Formula	Symmetry	System	Method	Remark	Result	expt.
Sr4Pt	P2/m	-	r2SCAN	-	density of states within about 0.4 eV of the Fermi level 0.759 states/eV per atom	-
rhombohedral Pb3CdSnS5	No. 160	-1% uniaxial strain along [0001]	HSE06	-	volume 24.7 Å³/atom	-
RhCu2Ga	P4/mmm	-	OFR2	-	volume 12.5 Å³/atom	-
hexagonal Sc3Cu3SiGe2	No. 189	-	LDA	-	calculated band gap 0.00 eV	-
ScAgO2	P63/mmc	at 12 GPa	GW (G0W0 from r2SCAN)	-	calculated band gap 3.74 eV	ScAgO2 (R-3m) at ambient pressure: optical gap = 3.8 eV (powder, diffuse reflectance)
hexagonal titanium	No. 191	-	HSEsol	without LO-TO splitting	highest zone-center phonon frequency 256 cm-1	-
tetragonal PtZnC4N4	No. 132	-	r2SCAN	-	lattice constant a 5.361 Å; lattice constant c 13.42 Å; density 3.140 g/cm³; mean distance to the nearest neighbour 1.316 Å	a = 5.359, c = 13.455 Å (single crystal, 291 K, single-crystal X-ray diffraction)
orthorhombic Al2Ir	No. 47	-	r2SCAN-L	-	density of states within about 0.2 eV of the Fermi level 0.322 states/eV per atom	-
orthorhombic disilver trioxide	No. 43	-3% biaxial strain in the (100) plane	PBEsol	-	volume 11.9 Å³/atom	unstrained Ag2O3 (Fdd2): volume = 12.36 Å³/atom (diffraction)
rhombohedral KNa2Ag3SbP	No. 160	-	WC	-	calculated smallest direct gap 0.607 eV	-
rhombohedral In7N3Sb4	No. 146	-	r2SCAN	-	lattice constant a 10.87 Å; lattice constant c 10.12 Å; density 6.410 g/cm³; mean distance to the nearest neighbour 2.417 Å; shortest distance from Sb to its first shell of neighbours 2.769 Å; longest distance from Sb to its first shell of neighbours 2.871 Å	-
ZrGeO4	Cmmm	at 4 GPa	rSCAN	-	calculated band gap 2.02 eV	-
BeZnS2	P-4m2	+1.5% uniaxial strain along [001]	LAK	-	volume 17.5 Å³/atom	-
CaAgLaGa	F-43m	-	PBEsol	-	elastic Debye temperature 229.2 K	-
AuPbBi	P3m1	-	RPA@r2SCAN	doubtful: it includes the strain energy of another functional's geometry	formation energy 0.03 eV/atom	-
MgHg2Zn2Se5	I-4m2	-	MACE-MPA-0 (machine-learned potential)	-	shear modulus (Hill average) 17.24 GPa; Young's modulus (Hill average) 46.02 GPa; elastic constant C11 75.18 GPa; elastic constant C12 23.11 GPa; elastic constant C13 40.01 GPa; elastic constant C33 61.06 GPa	-
rhombohedral ordered Mg0.2Zn0.8S0.2Se0.8	No. 160	-	PET-OMat-S (machine-learned potential)	-	shear modulus (Hill average) 24.97 GPa; Young's modulus (Hill average) 65.01 GPa; elastic constant C11 93.76 GPa; elastic constant C12 37.07 GPa; elastic constant C13 31.61 GPa; elastic constant C33 104.5 GPa	-
cubic SiC2As4	No. 224	-	r2SCAN+SOC	-	density of states within about 0.4 eV of the Fermi level 0.765 states/eV per atom	-
hexagonal Cr2InB	No. 194	-	r2SCAN	-	calculated band gap 0.00 eV	-
rhombohedral Hf3Al2B4	No. 155	+1.6% uniaxial strain along [1-100]	PET-OMAD-S (machine-learned potential)	-	volume 12.3 Å³/atom	-
rhombohedral Sb2Se2Te	No. 166	-1% uniaxial strain along [0001]	r2SCAN+D3(BJ)	-	volume 28.6 Å³/atom	unstrained Sb2Se2Te (R3m): volume = 28.79 Å³/atom (diffraction)
orthorhombic Al3BP3As	No. 25	-0.5% biaxial strain in the (001) plane	ωB97X	-	calculated smallest direct gap 6.137 eV	-
tetragonal Y2CuZnSb2O2	No. 115	-	MACE-MPA-0 (machine-learned potential)	-	volume 19.6 Å³/atom	-
orthorhombic ordered Ga0.8Al0.2Sb0.8As0.2	No. 44	-	r2SCAN	-	density 5.201 g/cm³; mean distance to the nearest neighbour 2.609 Å; lattice constant a 4.284 Å; lattice constant b 4.285 Å; lattice constant c 30.19 Å; mean distance from the Sb site to its 4 nearest neighbours 2.645 Å	-